r2SCAN run on Mo4BeB3 (Pmm2) finished: volume = 11 Å³/atom
r2SCAN+rVV10 run on C12H11Br2NO2 (P-1, #2) finished: volume = 10 Å³/atom
r2SCAN+rVV10 run on VP2H8Br6 (I4/m) finished: volume = 17 Å³/atom
r2SCAN+rVV10 run on Cl8 Cu2 Ru1 Tl1 (P-1, #2) finished: volume = 24 Å³/atom
r2SCAN run on Al3 Au2 Hf3 Rh1 (P-62m, #189) finished: volume = 18 Å³/atom
r2SCAN+U run on Cr3 Li2 O14 P4 (P-1, #2) finished: volume = 11 Å³/atom
r2SCAN run on Cu1 F6 K1 Ru1 (C2, #5) finished: volume = 16 Å³/atom
r2SCAN run on As2 Fe1 Ni3 (P-1, #2) finished: volume = 13 Å³/atom
r2SCAN run on Cs2 H2 O4 Si1 (P-1, #2) finished: volume = 17 Å³/atom
r2SCAN run on K3 O4 P1 (Pnma, #62) finished: volume = 17 Å³/atom
r2SCAN run on ScMgAl4 (F-43m) finished: volume = 18 Å³/atom
r2SCAN run on ScZr4As5 (Immm) finished: volume = 20 Å³/atom
r2SCAN run on MgNbRu2 (P4/mmm) finished: volume = 15 Å³/atom
r2SCAN run on NbFe4Ni15 (P4/mmm) finished: volume = 11 Å³/atom
r2SCAN run on Al2 Ge1 Se1 (I-42d, #122) finished: volume = 24 Å³/atom
r2SCAN+rVV10 run on Bi1 Na1 S1 Te1 (R3m, #160) finished: volume = 28 Å³/atom
r2SCAN run on Mg1 Nb4 Se8 (C2/m, #12) finished: volume = 22 Å³/atom
r2SCAN+rVV10 run on Br4 H1 Ru1 (C2/c, #15) finished: volume = 28 Å³/atom
r2SCAN run on Sc1 Zn6 Zr2 (P6/mmm, #191) finished: volume = 17 Å³/atom
r2SCAN run on Au2 Pd3 Sn1 (Cmmm, #65) finished: volume = 17 Å³/atom
r2SCAN+rVV10 run on Ca1 Ce2 Cs2 Se6 (C2/m, #12) finished: volume = 36 Å³/atom
r2SCAN run on Co4 Mn1 Ta1 (F-43m, #216) finished: volume = 12 Å³/atom
r2SCAN run on Ag3 Sc2 (I4/mmm, #139) finished: volume = 19 Å³/atom
r2SCAN run on TlBiP2S7 (P21/c) finished: volume = 25 Å³/atom [experiment: volume 24.09 Å³/atom (273 K, diffraction)]
r2SCAN run on Ge4 Ta3 Ti3 (Amm2, #38) finished: volume = 16 Å³/atom
r2SCAN run on Au4 La1 Mg1 Sn2 (R-3m, #166) finished: volume = 22 Å³/atom
r2SCAN run on Mg1 Pd3 Y2 (P-3m1, #164) finished: volume = 20 Å³/atom
r2SCAN run on Ga2 Mg1 Sr1 Zn2 (P-3m1, #164) finished: volume = 21 Å³/atom
r2SCAN run on As1 S6 Y3 (Cmc21, #36) finished: volume = 24 Å³/atom
r2SCAN run on Ge4 Pd1 Pt1 (Pnc2, #30) finished: volume = 18 Å³/atom
r2SCAN run on Al1 Au8 Sn2 (C2/m, #12) finished: volume = 20 Å³/atom
r2SCAN run on Y2Rh3Au (R-3m) finished: volume = 18 Å³/atom